Compound	Space group	System	Functional	Remark	Computed band gap Eg [eV]	lab value
6R-CaSi₂	-	-	RPBE	-	0.00	band gap = 0 eV (6-layer polytype, metallic, no gap)
Ge2 S1 Te1	Cm, #8	(010) face, 12.1 Å thick film	HSE06	-	1.37	-
Al1 Ga1 S3	Cc, #9	-	r²SCAN+rVV10	-	2.75	-
Ge1 O4 Sn1	P2₁/m, #11	-	PBE+D3(BJ)	-	1.33	-
B2 NiAl	Pm-3m	(110) surface, 6.1 Å film	PW91	-	0.00	bulk NiAl (CsCl structure, Pm-3m): band gap = 0 eV (metallic, no gap)
Bi1 Ge2 Sb3 Se6 Te2	Cm, #8	-	HSE06	doubtful: the step to a band edge, which was taken from another method's bands, may not hold here	0.35	-
ZrMoN2	P-6m2	-	revPBE	-	0.00	-
YAlO3	Imma	-	PBEsol	-	4.29	-
Ga1 In1 P2	Pmn2₁, #31	-	HSE06@PBE	-	1.85	Ga1 In1 P2 (alloy, F-43m): band gap = 1.9 eV (295 K)
In1 O3 V1	R-3, #148	-	PBEsol	-	2.18	-
C1 Ge1 O2 Pt2	Pc, #7	-	HSE06@PBE	-	1.30	-
Sc4InN5	Immm	(010) surface, 4.5 Å film	PBEsol	-	0.99	-
wurtzite HgTe	P6₃mc, #186	(11-20) face, 9.2 Å thick film	PBEsol	-	0.89	bulk HgTe (F-43m): band gap = 0.0 eV (300 K)
Al4 Au1 Pd1	R-3m, #166	(11-20) face, 4.2 Å thick film	PBE	-	0.00	-
Sn2Si3C2Ge3	R3m	(11-20) surface, 3.7 Å film	r²SCAN	-	0.30	-
Al4 P3 Sb1	Cm, #8	-	PBEsol0	-	1.94	-
CdCl2-type CoCl₂	-	nanosheet, 2 ML	HSE06	doubtful: the differences between the cells may be largely numerical noise or rounding	3.99	CoCl2 (R-3m): band gap = 3.9 eV (film, 1 layer, scanning tunnelling spectroscopy at low temperature)
tolbachite (CuCl₂)	C2/m, #12	nanosheet, 4 ML	r²SCAN+D3(BJ)	-	0.71	-
CoNi	P4/mmm	(110) surface, 6.9 Å film	LDA (VWN)	-	0.00	-
As2 P2 Tl1 Y3 Zn1	Cmm2, #35	-	HSE06@PBE	-	1.36	-
Al1 Ga1 O3	R3m, #160	-	PBEsol	-	2.96	Al1 Ga1 O3 (alloy, R-3c): band gap = 6.45 eV (film, XPS energy-loss onset)
N2 Ta1 W1	P-6, #174	-	PBE	-	0.00	-
O2 Si1	-	(100)-oriented film, thickness t ≈ 10 Å	HSE06@PBE	-	6.57	-
Ge1 Mg6 Si1 Sn1	Imm2, #44	-	HSE06@PBE	-	0.54	-